Computed values

## NbWSe4 (P-6m2, no. 187), uniaxially strained by -4.5% along [1-100], zero transverse strain
GGA-PBE results
theoretical band gap: 0.00 eV

## Cs2BiSbO4 (C2, no. 5), 100% unlike-species pairs, C2 ordering
GGA-PBEsol results
volume: 23.6 Å³/atom

## double perovskite cesium sodium yttrium chloride
GLLB-SC results
theoretical smallest direct gap: 8.794 eV

## Ba2ZrSnO6 (P4/mmm, no. 123)
MACE-MPA-0+D3(BJ) (machine-learned potential) results
remark: without LO-TO splitting
highest zone-center phonon: 685 cm-1

## SnWO5 (Cc, no. 9), under an applied pressure of 6 GPa
HSE06@PBE results
theoretical band gap: 3.39 eV

## ZrRuN2 (R-3m, no. 166)
GGA-PBEsol results
lattice constant a: 3.288 Å
lattice constant c: 13.27 Å
density: 8.834 g/cm³
mean distance to the nearest neighbour: 2.174 Å
shortest distance from Ru to its first shell of neighbours: 2.149 Å
longest distance from Ru to its first shell of neighbours: 2.149 Å

## CdCrF4 (I4/mcm, no. 140), [110], [001] shear strain component = +1.5%
GGA-PBE results
mean distance to the nearest neighbour: 2.048 Å
shortest distance from Cr to its first shell of neighbours: 1.977 Å
longest distance from Cr to its first shell of neighbours: 1.991 Å

## corundum-type Mg4Ta2O9, biaxially strained by +1.5% in the (11-20) plane
HSE06@PBE results
theoretical smallest direct gap: 6.176 eV

## iron (Fe) (I4/mmm, no. 139)
WC results
density of states within about 0.4 eV of the Fermi level: 1.310 states/eV per atom
largest spin moment on one atom: 1.265 μB
measured: Fe (fcc, Fm-3m): ordered moment = 0.7 μB (for Fe, metastable fcc phase)

## magnesium tin nitride (MgSnN2) (P3m1, no. 156), biaxially strained by -1% in the (0001) plane
GGA-PBE results
remark: without LO-TO splitting
highest zone-center phonon: 647 cm-1

## SnPtSe4, sheet, in the SnPtS4 lattice
GGA-PBEsol results
theoretical band gap: 0.48 eV

## Ta4N5 (I4/m, no. 87)
GGA-PBE results
volume: 11.3 Å³/atom

## CoSb3 (Im-3)
PET-OMAD-S (machine-learned potential) results
volume: 22.7 Å³/atom
measured: volume = 23.69 Å³/atom (diffraction)

## Ga2TeSe (P3m1, no. 156), biaxially strained by -1.6% in the (0001) plane
PBE+D3(BJ) results
energy relative to the unstrained cell: 4.723 meV/atom
mean in-plane stress, positive in tension: -1.660 GPa

## GaB2N3 (Fmm2, no. 42)
LAK results
hole mass (harmonic mean over directions): 1.122 m_e

## BiAlO3 (R3m)
r²SCAN results
hole mass (harmonic mean over directions): 1.389 m_e